Calculated properties

## Al3AuY3Ge2 in #189
PET-MAD-S 1.6 (machine-learned potential) results
remark: without LO-TO splitting
highest zone-center phonon frequency: 295 cm-1

## 1T-TiTe2 in #164
vdW-DF3-opt2 results
density of states within about 0.4 eV of the Fermi level: 0.538 states/eV per atom

## Mg2CaPAs in #156, neutral interstitial Ca (Ca_{i}), relative to the pure elements, supercell of 30 atoms
r²SCAN results
formation energy: 2.52 eV

## La2RuCo3 in P63/mmc, Ag substituting for Ru, 1 in 6
r²SCAN results
substitution energy: 0.70 eV

## CdTe in #61
GGA-PBEsol results
volume: 36.1 Å³/atom
experimental value: CdTe (F-43m): volume 34.01 Å³/atom (diffraction)

## HgPdTl2Cl6 in #12
HSE results
calculated widest gap near the Fermi level: 2.819 eV
calculated gap between filled and empty levels: 2.819 eV

## Ir8ReMn in #83
GGA-PBEsol results
energy of mixing from MnIr4 and ReIr4 in the I4/m structure: 1.286 meV/atom
Poisson's ratio (Hill average): 0.238
longitudinal speed of sound in a polycrystal: 5.479 km/s
transverse speed of sound in a polycrystal: 3.214 km/s
elastic Debye temperature: 441.7 K

## CaSrNH in #74
r²SCAN results
mean electron effective mass: 0.66 m_e

## Zr2TiC3 in I4/mmm, W substituting for Ti, 1 in 5
LDA results
density of states within about 0.4 eV of the Fermi level: 0.219 states/eV per atom

## AlMgSrSi3 in #156
HSE results
remark: doubtful: it includes the strain energy of another functional's geometry
energy of mixing from SrMgSi4 and SrMgAl4 in the P6/mmm structure: -52.10 meV/atom

## Cs2MoOCl5 in I4mm, (100) surface, 3.6 Å film
r2SCAN+D3(BJ) results
electron affinity: 4.01 eV

## WMo3S4Te4 in P-6m2, neutral Mo vacancy (next to 6 Te), 48-atom cell, from the pure elements
BEEF-vdW results
remark: doubtful: it includes the strain energy of another functional's geometry
formation energy: 2.44 eV

## Co3Pd in P63/mmc, (10-10) surface, 8.9 Å film
HISS results
remark: doubtful: it includes the strain energy of another functional's geometry
surface energy: 0.85 J/m2

## Ga2AuLa in #63
HSEsol+SOC results
density of states within about 0.4 eV of the Fermi level: 0.257 states/eV per atom

## Ni6Pt2CoFe3 in #6
r²SCAN results
volume: 11.8 Å³/atom

## PtAu2 in P-3m1, (10-11) surface, 11.6 Å film
r²SCAN results
calculated band gap: 0.00 eV